Computed values

triclinic silver tin chloride AgSnCl3 [P1, #1] was studied in G0W0+BSE, where its binding energy of the first direct exciton equals 0.771 eV, its lowest bright exciton energy equals 4.047 eV and its n_BSE(589 nm) equals 2.079.

Within DFT-r2SCAN, NaGaAs [C2/m] is found to have a mean distance between the gallium site and the 4 closest atoms of 2.547 angstrom.

tetragonal Ca-Au-Al compound Ca2Au5Al2 [P4/mmm, #123] was studied in DFT-PBEsol (remark: doubtful), where its electronic DOS in a window of about ±0.2 eV centered on the Fermi energy equals 0.419 states/eV per atom.

rhombohedral lanthanum titanium oxide La4Ti3O12 [R-3, #148] was studied in DFT-HSE06, where its computed lowest direct band-gap energy E_dir equals 4.630 eV. In experiments on La4Ti3O12 (R-3), the optical gap is 3.9 eV (at an unstated temperature, from a diffuse-reflectance Tauc plot, on a powder).

Nb6MoPd [Fmmm] was studied in DFT-PBEsol, where its V/N equals 16.9 A^3/atom.

orthorhombic ordered In0.4Ga0.6As [Imm2, #44] (biaxially strained by +1% in the (001) plane) was studied in evGW0@r2SCAN, where its computed lowest direct band-gap energy E_dir equals 0.781 eV. In the lab, In0.4Ga0.6As (alloy, F-43m) shows a band gap of 0.9 eV (polycrystal, direct, n-type, extrapolated to 0 K, optical absorption).

monoclinic C4H8CuN2O4 [P21/c, #14] (P = 6 GPa) was studied in rVV10, where its V/N equals 7.1 A^3/atom. Measurements on C4H8CuN2O4 (P21/c) at ambient pressure find a volume of 8.43 Å³/atom (298 K, diffraction).

monoclinic tin selenide SnSe [P21/m, #11] (-2% [100] uniaxial strain) was studied in HISS+SOC, where its computed energy band gap equals 0.88 eV. Experiment gives unstrained SnSe (orthorhombic (GeS-type, Pnma)) a band gap of 0.89 eV (single crystal, 300 K, optical absorption).

Within rev-vdW-DF2, hexagonal NbW3S4Se4 [P-6m2, #187] (biaxially strained by -3% in the (0001) plane) is found to have an electronic DOS in a window of about ±0.4 eV centered on the Fermi energy of 0.285 states/eV per atom, an E_strain of 27.67 meV/atom and a mean in-plane stress σ∥ (positive = tensile) of -7.258 GPa.

Within OFR2, Ru3Co4Sn2 [P-3m1] (remark: not the ground state) is found to have an electronic DOS in a window of about ±0.2 eV centered on the Fermi energy of 1.172 states/eV per atom, a spin polarization near the Fermi level of -18.66 % and a highest spin moment of any atom of 1.536 Bohr magnetons.

monoclinic ordered AlGaS0.5Se2.5 [Cm, #8] was studied in PBE0, where its computed lowest direct band-gap energy E_dir equals 2.037 eV.

Within SevenNet-0 (machine-learned potential), tetragonal Nb-Cu compound Nb8Cu [I4/mmm, #139] is found to have a formation energy per atom of 0.06 eV per atom.